Simulation summary

crystal & space group & method & remark & net spin moment [μ_B/atom] & experiment \\
\hline
Fe3GaTe2 & P6_3/mmc, no. 194 & r2SCAN+rVV10 & the magnetic order is undecided & 1.20 & saturation moment per atom 0.8039 μB (hexagonal layered, 2 K, SQUID magnetometry) \\
tusionite (MnSn(BO3)2) & - & r2SCAN+U & - & 0.00 & saturation moment per atom 0.502 μB (powder, in a saturating field, 1.8 K, saturation magnetization in fields up to 14 T) \\